At the r2SCAN level, thallium arsenic selenide [R3m] shows a B0 of 19 GPa.
According to r2SCAN, Nb3Au [Pm-3n] has a cohesive energy (Ec) of 5.78 eV/atom.
At the r2SCAN level, YTe3 [Cmcm] shows a longitudinal sound speed of 3.12 km/s, a transverse sound velocity vt of 1.75 km/s and a Debye temp. of 169 K. As measured, it has a Debye temperature of 184 K (in the charge-density-wave state, from the low-temperature heat capacity, on a single crystal).
According to rVV10, cubic barium zirconate has a volume per atom of 15 Å3/atom. When it is measured, the volume is 14.73 Å³/atom (diffraction).
At the LC-ωPBE level, Bi2Fe4O9 [Pbam] (on the r2SCAN+U structure) shows a calculated energy band gap of 8.9 eV. Measurements on it find a band gap of 2.1 eV (approximate value).
At the SCAN level, Ce3Al [P63/mmc] shows a lattice parameter a of 6.720 Å and a lattice parameter c of 5.356 Å. Experiment gives it a = 7.04 Å (Ni3Sn type, low-temperature form).
According to PBE, LiGaS2 [Pna21] has a volume per atom of 21 Å3/atom. Measurements on LiGaS2 (Pna21) find a volume of 20.01 Å³/atom (diffraction).
At the vdW-DF-cx level, rock-salt BaTe [Fm-3m] shows a heat of formation of -1.8 eV/atom. Measurements on BaTe (Fm-3m) find a formation enthalpy of -266 kJ/mol (NaCl type (B1), 298 K).
According to rev-vdW-DF2, L21 Pd2MnSn has a magnetic moment of 1.0 μB/atom. Experiment gives it a saturation moment per atom of 1.05 μB.
At the vdW-DF2 level, Ba5Ta4O15 [P-3m1] shows a volume per atom of 15 Å3/atom. Experimentally, it has a volume of 14.29 Å³/atom (298 K, diffraction).
According to LAK, alpha-magnesium orthosilicate has a heat of formation of -3.1 eV/atom. As measured, Mg2SiO4 (Pnma) has a formation enthalpy of -2175.7 kJ/mol, or -3.2214 eV/atom (forsterite, 298 K).
According to revPBE+D3, Sr2(VO)3(SeO3)5 [Pnma] has a spin moment at the V site of 0.66 Bohr magnetons.
According to PBE+D3, marcasite FeTe2 [Pnnm] has a magnetic moment of 0.0 μB/atom.
According to RPA, RhGa3 [P42/mnm] (on the r2SCAN structure) has a cohesive energy (Ec) of 3.89 eV/atom.
According to LDA, HoIr [Pm-3m] has a lattice parameter a of 3.330 Å. In the lab, it shows a = 3.383 Å (CsCl type).
At the optB88-vdW level, Heusler Cu2NiSn shows a heat of formation of 0.1 eV/atom. Measurements on Cu2NiSn (alloy, Fm-3m) find a formation enthalpy of -56.39 kJ/mol (298 K, tin solution drop calorimetry).